Computed values

Nb2LiKO6 (R3); WC; average volume per atom 15 Å³ per atom
ordered W0.5Mo0.5O3 (P4mm), -0.8% uniaxial deformation along [100]; BLYP; average volume per atom 15 Å³ per atom
AgKBrI (R3m), P = 1.5 GPa; PET-OMAD-S (machine-learned potential); average volume per atom 29 Å³ per atom
ordered Hf0.25Ti0.75Si (Pm), (001) biaxial strain, ε = +2%; r²SCAN; average volume per atom 16 Å³ per atom
SiTa (I-4m2); PBEsol; average volume per atom 16 Å³ per atom
RuCoNiSi6 (I4mm), at 1.5 GPa; PET-OMat-S (machine-learned potential); average volume per atom 14 Å³ per atom
Ni12Fe4La7 (I-42m); PBE; average volume per atom 17 Å³ per atom
Cd4SSeTe2 (Pm), P = 1 GPa; Stillinger-Weber (force field); average volume per atom 29 Å³ per atom
RuHfSr2O6 (I4/m), +1.6% uniaxial deformation along [100]; SevenNet-l3i5 (machine-learned potential); average volume per atom 13 Å³ per atom
MgZnHfSnO6 (R3), +2.4% uniaxial strain along [0001]; PET-MAD-S 1.6 (machine-learned potential); average volume per atom 11 Å³ per atom
CdZrCSe (P3m1); r2SCAN+SOC; average volume per atom 23 Å³ per atom
ordered In0.5Al0.5Sb (Pmn21), (100) biaxial strain, ε = +1.5%; PBEsol; average volume per atom 32 Å³ per atom
TaN (P63/mmc); optB88-vdW; average volume per atom 11 Å³ per atom [experimental value: volume 9.89 Å³/atom (diffraction)]
Nb2TaPO10 (Pm); PET-OMat-S (machine-learned potential); average volume per atom 16 Å³ per atom
ZnHgSiSe2S2 (P-4), (110) biaxial strain, ε = -1.5%; PBEsol; average volume per atom 22 Å³ per atom
Al2O3 (R3m); PBEsol; average volume per atom 9 Å³ per atom [experimental value: Al2O3 (R-3c): volume 8.47 Å³/atom (diffraction)]
CuGeSb2Se5 (P3m1); rev-vdW-DF2; average volume per atom 23 Å³ per atom
PdCoMn2 (P4/mmm), -2% uniaxial deformation along [001]; SevenNet-l3i5 (machine-learned potential); average volume per atom 13 Å³ per atom
GaCu3Ni3Ta (Pmmm), P = 4 GPa; AM05; average volume per atom 12 Å³ per atom
Nb3Mo2CN4 (Amm2), +1.5% biaxial strain in the (001) plane; WC; average volume per atom 11 Å³ per atom
TiGe3Si2N8 (Pm); PBEsol; average volume per atom 12 Å³ per atom
Al2CoNi (P4/mmm); PBEsol; average volume per atom 11 Å³ per atom
fcc Co; r²SCAN; average volume per atom 11 Å³ per atom [experimental value: volume 11.13 Å³/atom (291 K, diffraction)]
marcasite-type FeSe2 (Pnnm); LDA+U; average volume per atom 16 Å³ per atom [experimental value: volume 16.48 Å³/atom (50 K, diffraction)]
WHf (Cmmm); PBE; average volume per atom 18 Å³ per atom
YAg3Si2 (P6/mmm); PBEsol; average volume per atom 18 Å³ per atom
CsW2N6 (Fd-3m), at 10 GPa; PET-MAD-S 1.6 (machine-learned potential); average volume per atom 15 Å³ per atom
Pt4S3Se3Te2 (Pm); vdW-DF-C09; average volume per atom 20 Å³ per atom
dhcp Ag, -0.75% uniaxial deformation along [1-100]; EAM (force field); average volume per atom 17 Å³ per atom [experimental value: unstrained Ag (P63/mmc): volume 18.04 Å³/atom (diffraction)]
TiSi (F-43m), P = 12 GPa; PBE+SOC; average volume per atom 21 Å³ per atom
ordered PbS0.2Te0.8 (I4/mmm), P = 4.5 GPa; GFN1-xTB (tight binding); average volume per atom 27 Å³ per atom
NiPt7Ge3Si5 (Pm), (001) biaxial strain, ε = +2.4%; PBEsol; average volume per atom 15 Å³ per atom